hexagonal ZnTe [#186] | HSE | computed minimum vertical band gap 2.252 eV; vs experiment: ZnTe (P63mc): band gap = 2.3 eV (nanostructure, micro-photoluminescence of single nanowires at room temperature)
SiGe [#51] | r²SCAN | computed minimum vertical band gap 0.794 eV
ScPdP [#216] | HSE | computed minimum vertical band gap 1.480 eV
W4SeTe7 [Cm], -1.6% uniaxial strain along [001] | r²SCAN | computed minimum vertical band gap 1.056 eV
Tl2CdZnF6 [#123], at a pressure of 4 GPa | DFT-LDA | computed minimum vertical band gap 3.770 eV
CaZrHf2O7 [#5], biaxially strained by -1% in the (001) plane | revM06 | computed minimum vertical band gap 7.878 eV
RbY2InS4 [#187], biaxially strained by -1% in the (11-20) plane | DD-RSH-CAM | computed minimum vertical band gap 3.353 eV
CdIn2Se4 [I-42m] | r²SCAN | computed minimum vertical band gap 1.239 eV; vs experiment: CdIn2Se4 (α, P-42m): smallest direct gap = 1.64 eV (optical absorption)
Ag2VPO6 [#12], at a pressure of 4 GPa | HSE | computed minimum vertical band gap 3.276 eV
Al2BAs3 [I-4m2], -0.75% biaxial strain in the (001) plane | HSE | computed minimum vertical band gap 1.679 eV
SiBr3 [#148], at a pressure of 1 GPa | r²SCAN | computed minimum vertical band gap 4.606 eV
CdZnO2 [I-42d] | HLE17 | computed minimum vertical band gap 1.397 eV
Al6As5Sb [#21], at a pressure of 2 GPa | HSE | computed minimum vertical band gap 1.820 eV
wurtzite CdSe [P63mc], +1.5% uniaxial strain along [11-20], other dimensions held | HSE | computed minimum vertical band gap 1.517 eV; vs experiment: unstrained CdSe (P63mc): band gap = 1.7 eV (bulk)
RbLiGa2S4 [#82], biaxially strained by +3% in the (100) plane | HSE | computed minimum vertical band gap 3.366 eV | E_strain 6.914 meV/atom | mean biaxial stress (tension positive) 1.475 GPa
InGa3P2As2 [#156] | GGA-PBEsol | computed minimum vertical band gap 0.518 eV